formula  symmetry  system  theory  remark  result  lab value
Mg₄Zn₃O₇  Imm2  ε_biax = +3% in the (010) plane, all other strains zero  rigid-ion Morse (force field)  -  E_strain 19.15 meV per atom; average in-plane stress (tensile positive) 9.946 GPa  -
HfTi₂NiSi₄  Pm  biaxially strained by +0.75% in the (100) plane  DFT (LDA)  -  electronic DOS in a window of about ±0.2 eV centered on the Fermi energy 0.585 states/eV per atom  -
SiGa  F-43m  -  DFT (r2SCAN)  -  volume 22 Å³/atom  -
CoNi₂Al₂  Imm2  -  DFT-PBE  -  electronic DOS in a window of about ±0.2 eV centered on the Fermi energy 0.958 states/eV per atom  -
cubic LaAlO₃  Pm3̄m  [110] axis strained uniaxially by -1.5%  PBE+D3  -  E_strain 2.814 meV per atom; uniaxial stress (tension positive) -5.585 GPa  -
Heusler Ni₂MnIn  -  ε_biax = -2.4% in the (001) plane, all other strains zero  DFT-PBE  -  magnetic moment per atom 1.0 μB/atom  unstrained Ni2MnIn (Fm-3m): saturation moment per atom = 1.143 μB (low-temperature magnetization)
KLaZr₂O₆  P4/mmm  -  DFT-PBE  -  theoretical density 5.280 g cm⁻³; mean nearest-neighbor separation 2.239 Å; a 4.140 Å; cell length c 8.375 Å; ⟨d⟩ from the Zr site to its 6 NNs 2.093 Å  -
ThP  Pm3̄m  -  DFT-PBEsol  -  formation energy per atom -1.3 eV per atom  ThP (Fm-3m): formation enthalpy = -1.8 eV/atom (single crystal, 298 K)
SrPbHf2O6  Pmm2  -  DFT-PBEsol  doubtful  conduction-band effective mass 1.11 m₀  -
W₂MoN₃  R32  R32 configuration, 58% heteroatomic pairs  DFT-PBEsol  -  electronic DOS in a window of about ±0.4 eV centered on the Fermi energy 0.526 states/eV per atom; total energy with respect to the R32 configuration with 67% unlike-atom pairs -0.721 meV per atom  -
monoclinic Ga₂O₃  -  uniaxial strain ∥ [010]: +3%, transverse dimensions constant  DFT-PBE  -  mean nearest-neighbor separation 1.901 Å; shortest bond length from Ga to its first coordination sphere 1.866 Å; maximum first-shell bond length around gallium 2.158 Å  -
ordered Ge₀.₁₈₇₅Si₀.₈₁₂₅  Cm  -  DFT-PBE  -  shortest bond length from Ge to its first coordination sphere 2.413 Å; maximum first-shell bond length around germanium 2.479 Å  -
Ru₂Cr₄O₁₁  C2/m  -  PBE+U  -  a 14.06 Å; lattice parameter b 3.737 Å; cell length c 8.718 Å; β (conventional cell) 125.4 degrees  -
AgAuSn  I4/mmm  [110] axis strained uniaxially by -1.5%  DFT-PBEsol  doubtful  E_strain 1.318 meV per atom  -
Na2Zn2O3  P21/c  -1.2% biaxial strain in the (100) plane  DFT-PBEsol  -  harmonic mean of the directional hole effective masses 0.650 m₀; E_strain 1.818 meV per atom; average in-plane stress (tensile positive) -1.432 GPa  -
ordered MoTe₁.₇₅S₀.₂₅  Cm  ε_biax = +3% in the (001) plane, all other strains zero  HSE06@PBE  -  theoretical min. direct gap 1.185 eV  -
AgGaOTe  R3m  pressurized to 8 GPa  DFT (LDA)  -  theoretical band gap Eg 0.0 eV  -
Cd₂HgZnS₄  P3m1  P3m1 configuration, 40% heteroatomic pairs  PET-OMat-S (machine-learned potential)  -  volume 25 Å³/atom  -
HfSiO₄  P6̄m2  biaxially strained by +2% in the (101̄0) plane  DFT (r2SCAN)  -  cell length c 9.599 Å; theoretical density 3.224 g cm⁻³; mean nearest-neighbor separation 1.700 Å; shortest bond length from O to its first coordination sphere 1.618 Å; maximum first-shell bond length around oxygen 1.958 Å; εzz (z normal to the (101̄0) plane) -2.608 %  unstrained HfSiO4 (hafnon (zircon type), I41/amd): density = 6.97 g/cm³
delafossite LaCuO2  R-3m  -0.75% biaxial strain in the (0001) plane  DFT (r2SCAN)  -  volume 18 Å³/atom  unstrained LaCuO2 (R-3m): volume = 18.10 Å³/atom (diffraction)
Cs₃Ti₂CrF₁₂  Amm2  -  HSEsol  -  theoretical band gap Eg 0.0 eV  -
Ba₅SnO₆  -  freestanding sheet  HSE06@PBE  doubtful  E_vac − E_CBM 0.9 eV  -
ordered Cd₀.₅Hg₀.₅Te  P3m1  -  PET-OMAD-S (machine-learned potential)  -  wavenumber of the lowest-lying optical phonon at the Brillouin zone centre (negative if imaginary) 19.40 cm⁻¹  -
CdCl₂  R3̄m  biaxially strained by +4.5% in the (0001) plane  PBE+D3(BJ)  -  a 4.031 Å; cell length c 16.65 Å; theoretical density 3.897 g cm⁻³; mean nearest-neighbor separation 2.691 Å; shortest bond length from Cl to its first coordination sphere 2.691 Å; maximum first-shell bond length around chlorine 2.691 Å  unstrained CdCl2 (CdCl2 type, R-3m): a = 3.854 Å; unstrained CdCl2 (hexagonal, R-3m): density = 4.047 g/cm³ (298 K)
Ga4SbAs3  P-43m  -  DFT-PBEsol  doubtful: the k-mesh, or the interpolation on it, may be too coarse  G_VRH 24.01 GPa; isotropic Young's modulus in the Voigt–Reuss–Hill (VRH) scheme 63.68 GPa; C11 90.08 GPa; C12 46.61 GPa; C44 25.65 GPa; Poisson's ratio (Hill) 0.326  -
perovskite YCrO₃  -  antiferromagnetic order between adjacent (001) planes  AM05  doubtful: it includes the strain energy of another functional's geometry  total energy with respect to the ferromagnetically initialized calculation -35.40 meV per Cr atom  -
Ba₂BiTaSe₆  Fm3̄m  -  HSE06@PBE  -  theoretical min. direct gap 1.437 eV  -
CSi2N4  P21/m  -  DFT-PBEsol  -  theoretical band gap Eg 2.0 eV  -
Fe₉PtPdNi  Amm2  ε_biax = -4.5% in the (100) plane, all other strains zero  DFT-PBEsol  -  electronic DOS in a window of about ±0.4 eV centered on the Fermi energy 1.467 states/eV per atom; near-EF spin polarization 16.97 %; highest spin magnetic moment among all atomic sites 1.947 Bohr magnetons; average in-plane stress (tensile positive) -14.37 GPa  -
ordered Sn₀.₂Si₀.₈C  R3m  -  GFN1-xTB (tight binding)  -  bulk modulus B0 200 GPa  -
ScBiAl₂O₆  R3  -  SCAN  -  theoretical min. direct gap 3.050 eV  -
TiPtCuAl₃  Amm2  pressurized to 6 GPa  DFT-PBEsol  -  electronic DOS in a window of about ±0.2 eV centered on the Fermi energy 0.450 states/eV per atom  -